{"formula": "corundum (Al2O3)", "xc": "RPBE", "remark": "of the electrons alone, at long wavelengths", "refractive index": 1.81, "birefringence": 0.00836, "measured": "refractive index = 1.76 (sapphire, visible), size of the birefringence = 0.008 (corundum, ruby and sapphire varieties)"}
{"formula": "cubic Ba2O6WZn", "sg": "Fm-3m", "case": "structure relaxed with r2SCAN+D4", "xc": "r2SCAN", "remark": "of the electrons alone, at long wavelengths", "refractive index": 2.14, "birefringence": 0.000}
{"formula": "B1 ClNa", "xc": "revPBE", "remark": "of the electrons alone, at long wavelengths", "refractive index": 1.54, "birefringence": 0.000, "measured": "refractive index = 1.544 (rocksalt, white light)"}
{"formula": "tetragonal NiO6Ta2", "sg": "P42/mnm", "xc": "PBE", "remark": "of the electrons alone, at long wavelengths", "refractive index": 2.57, "birefringence": 0.0696}
{"formula": "orthoferrite FeO3Tb", "xc": "PBEsol+U", "remark": "of the electrons alone, at long wavelengths, on the crystal relaxed again in that, with a U of 3.5 eV on Fe", "refractive index": 2.54, "birefringence": 0.0748}
{"formula": "tetragonal BaLa2O5Zn", "sg": "I4/mcm", "case": "at the r2SCAN+rVV10 geometry", "xc": "r2SCAN", "remark": "of the electrons alone, at long wavelengths", "refractive index": 2.11, "birefringence": 0.0300}
{"formula": "beta-F2Pb", "xc": "B3LYP", "remark": "of the electrons alone, at long wavelengths", "refractive index": 1.72, "birefringence": 0.000, "measured": "refractive index = 1.7611 (at 632.8 nm, 293 K, prism refractometer)"}
{"formula": "rock-salt IK", "xc": "HSEsol", "remark": "of the electrons alone, at long wavelengths", "refractive index": 1.66, "birefringence": 0.000, "measured": "refractive index = 1.68 (rocksalt, single crystal)"}
{"formula": "cubic AlSb", "sg": "F-43m", "xc": "r2SCAN+D3", "remark": "of the electrons alone, at long wavelengths", "refractive index": 3.18, "birefringence": 0.000, "measured": "refractive index = 3.4 (zincblende, 300 K)"}
{"formula": "orthorhombic BaGd2O5Zn", "sg": "Pnma", "case": "structure relaxed with r2SCAN+D4", "xc": "HSE06", "remark": "on the structure from r²SCAN+D4, of the electrons alone, at long wavelengths", "refractive index": 2.03, "birefringence": 0.0223}
{"formula": "B1 CsF", "xc": "r2SCAN", "remark": "of the electrons alone, at long wavelengths", "refractive index": 1.51, "birefringence": 0.000, "measured": "refractive index = 1.48 (emission peak 390 nm)"}